Calculated properties

SnS₂ (tin sulfide) [#122] | PBEsol | unit cell dimension a: 5.744 Å | c-axis length: 10.02 Å | ρ_calc: 3.675 g cm⁻³ | mean NN distance: 2.411 Å [experiment: SnS2 (P-3m1): density 4.5 g/cm³ (288 to 298 K)]
antifluorite Na₂Te | PBE | unit cell dimension a: 7.340 Å | ρ_calc: 2.916 g cm⁻³ | mean NN distance: 3.178 Å | shortest bond length from Na to its first coordination sphere: 3.178 Å | largest Na–ligand distance in the first coordination shell: 3.178 Å [experiment: a = 7.31 Å (fluorite, X-ray diffraction), density 2.9 g/cm³]
KLaTiO₄ (potassium lanthanum titanium oxide) [#129], +0.8% biaxial strain in the (001) plane | r2SCAN | unit cell dimension a: 3.870 Å | c-axis length: 13.38 Å | ρ_calc: 4.807 g cm⁻³ | mean NN distance: 2.124 Å | shortest bond length from La to its first coordination sphere: 2.338 Å | largest La–ligand distance in the first coordination shell: 2.779 Å [experiment: unstrained KLaTiO4 (P4/nmm): a = 3.841, c = 13.47 Å (298 K, diffraction)]
GaTaAs2Br2 [Pm] | PBE+D3(BJ) | unit cell dimension a: 5.853 Å | b: 3.597 Å | c-axis length: 6.556 Å | ρ_calc: 6.764 g cm⁻³ | mean NN distance: 2.594 Å | angle between the a and c axes of the conventional cell: 94.70 degrees